V2CO [P-6m2]
functional: PBE
volume: 9.1 Å³ per atom

BVSi2 [R3m], at 8 GPa
functional: PBEsol
volume: 11.7 Å³ per atom

Zn2CrGe2 [Imm2]
functional: RPBE
remark: doubtful
volume: 19.4 Å³ per atom

Co2PtZrSi4 [Pm], at 8 GPa
functional: PBE
volume: 13.5 Å³ per atom

alpha-anhydrous cadmium sulfate, -1.5% biaxial strain in the (001) plane
functional: PBE
volume: 12.9 Å³ per atom
experiment: unstrained CdSO4 (Pmn21): volume 12.12 Å³/atom (diffraction)

ZnGeO2 [C2/m]
functional: rev-vdW-DF2
volume: 12.0 Å³ per atom

strontium titanium trioxide (SrTiO3) [Amm2], +2% biaxial strain in the (010) plane
functional: PBEsol
volume: 12.2 Å³ per atom
experiment: unstrained SrTiO3 (Pm-3m): volume 11.91 Å³/atom (diffraction)

WC-type MoN [P-6m2]
functional: r2SCAN
volume: 10.1 Å³ per atom
experiment: MoN (P63mc): volume 10.01 Å³/atom (diffraction)

SnZnTe2 [P-6m2]
functional: PBE+D2
volume: 36.1 Å³ per atom

NiCoFe [I4mm]
functional: SevenNet-l3i5 (machine-learned potential)
remark: doubtful: it relaxed to a cell whose proportions differ from the given one's by over 8%
volume: 11.1 Å³ per atom

SnTiCa2O6 [P4mm]
functional: r2SCAN
volume: 12.5 Å³ per atom

TiCrAlC [P3m1], at 4 GPa
functional: PBEsol
volume: 11.8 Å³ per atom

Pb3Sn3STe5 [Pmmm]
functional: SevenNet-0 (machine-learned potential)
volume: 32.9 Å³ per atom

Mo2Nb2Hf2C5 [Cm], +0.8% biaxial strain in the (001) plane
functional: PBEsol
volume: 12.1 Å³ per atom

TiAs [Fm-3m]
functional: PET-OMAD-S (machine-learned potential)
volume: 16.8 Å³ per atom

Cu2Ni [Fm-3m]
functional: LDA
volume: 12.5 Å³ per atom

barium ferroniobate (Ba2FeNbO6) [P4/mmm]
functional: PET-OMat-S (machine-learned potential)
remark: not the ground state
volume: 14.0 Å³ per atom

D023 ZrAl3 [I4/mmm]
functional: MACE-MPA-0 (machine-learned potential)
volume: 17.2 Å³ per atom
experiment: volume 17.34 Å³/atom (diffraction)

body-centered tetragonal zinc monoxide
functional: BLYP
volume: 13.2 Å³ per atom
experiment: ZnO (P63mc): volume 11.90 Å³/atom (293 K, diffraction)

GeSSe [C2], C2 order
functional: PET-MAD-S 1.6 (machine-learned potential)
volume: 26.2 Å³ per atom

Ga5P4As [I-4m2]
functional: WC
volume: 21.0 Å³ per atom

Pd3Pt5Si8 [Pm], +2% uniaxial strain along [001]
functional: PBEsol
volume: 14.9 Å³ per atom

SnSrLi2S4 [I-42m], -1.2% uniaxial strain along [100]
functional: PBEsol
volume: 21.5 Å³ per atom
experiment: unstrained SnSrLi2S4 (I-42m): volume 21.94 Å³/atom (296 K, diffraction)

tantalum monoarsenide (TaAs) [I41md]
functional: r2SCAN
volume: 17.4 Å³ per atom

NbSiCSn [P3m1]
functional: PBE
volume: 17.1 Å³ per atom

AlIn5Pd3 [P3m1]
functional: MACE-MPA-0 (machine-learned potential)
volume: 21.8 Å³ per atom

rock-salt SnTe [Fm-3m]
functional: SevenNet-l3i5 (machine-learned potential)
volume: 33.0 Å³ per atom
experiment: volume 31.11 Å³/atom (diffraction)

ZrHf2C2N [P3m1]
functional: AM05
volume: 12.1 Å³ per atom

ordered PbHf0.5Ti0.5O3 [R3m]
functional: PBEsol
volume: 13.2 Å³ per atom

PdPt3Fe12 [I4/mmm]
functional: PBEsol
volume: 12.4 Å³ per atom

thallium monochloride (TlCl) [F-43m]
functional: PBEsol
volume: 43.3 Å³ per atom
experiment: TlCl (Pm-3m): volume 29.68 Å³/atom (diffraction)

thallium bismuth diselenide (TlBiSe2) [R-3m]
functional: r2SCAN
volume: 30.2 Å³ per atom